At the r2SCAN+rVV10 level, the (01-11) surface of MgCd2As2 (space group P-3m1) shows a surface energy per unit area of 0.73 J m-2.
At the HSE06 level, trigonal As₂ZnZr (space group P3m1, #156) shows a D_calc of 5.81 g/cm3 and a decomposition energy ΔEd (compound minus competing phases) of 129 meV atom⁻¹.
Experiment gives Cs2O (R-3m) a smallest direct gap of 2.2 eV (powder, 4.2 K, optical absorption) and a band gap of 2.0 eV (n-type). At the HSE06 level, cubic Cs₂O (space group Pn-3m, #224) shows a computed minimum vertical gap between the valence and conduction bands of 0.60 eV and a computed band gap in the presence of spin-orbit coupling of 0.58 eV.
At the r²SCAN level, the (11-20) surface of rhombohedral Ag₃Au₃Ge₄P₁₂Si₆ (space group R3m, #160) shows a surface energy per unit area of 1.13 J m-2.
According to r²SCAN, tetragonal Al₂Se₄Te (space group I4/m, #87) has a r2SCAN electronic dielectric constant of 7.98.
In the lab, O5Ta2 (phase not stated) shows a thermal conductivity of 0.2 W/(m K) (thin film coating, photothermal displacement). At the Boltzmann equation in PET-MAD, on a structure that the potential relaxed and DFT didn't level, B-O₅Ta₂ (temperature: 300) shows a ratio of coherences' conductivity κC to total lattice thermal conductivity at room temperature (Boltzmann equation, machine-learned force field) of 5.00 %, a Γ_4ph/Γ_total of heat-carrying modes (300 K, BTE, ML potential) of 6.0 %, a thermal-conductivity-weighted median phonon mean free path at room temperature from the BTE with a machine-learning interatomic potential of 22.5 nm, a κ_lat (a axis, 300 K, MLIP-BTE) of 5.44 W/m·K, a MLIP-based phonon thermal conductivity in the b direction at room temperature from Boltzmann transport theory of 7.09 W/m·K and a lattice thermal conductivity along [001] at room temperature obtained by solving the BTE with MLIP force constants of 9.63 W/m·K.
At the Boltzmann transport at a constant relaxation time (r2SCAN's bands fitted to HSE06's, with spin-orbit coupling) level, rhombohedral Bi₂MgTe₄ (space group R-3m, #166) (temperature: 300, bands: hse06, doping: 19) shows a thermopower at room temperature for 10¹⁹ cm⁻³ hole doping within the constant scattering time approximation of 125 μV K⁻¹, a transport effective mass at a hole density of 10¹⁹ cm⁻³ and 300 K of 0.30 m_0, a Nv*K* for 10¹⁹ holes/cm³ at room temperature of 0.6, a maximum p-type power factor at room temperature (τ = 10 fs) of 1.6 μW/(cm K²), a peak thermoelectric power factor (PF) for holes along the most favourable axis at room temperature with a constant relaxation time of 10 fs of 19.9 μW/(cm K²) and a best-to-worst-axis S²σ ratio at room temperature, at the hole concentration that maximizes the best-axis S²σ of 1.6.
According to DD-RSH-CAM with spin-orbit coupling, orthorhombic HfO₄Pt (space group Cmmm, #65) has a computed DD-RSH-CAM direct–fundamental gap difference Eg,dir − Eg of 0.00 eV.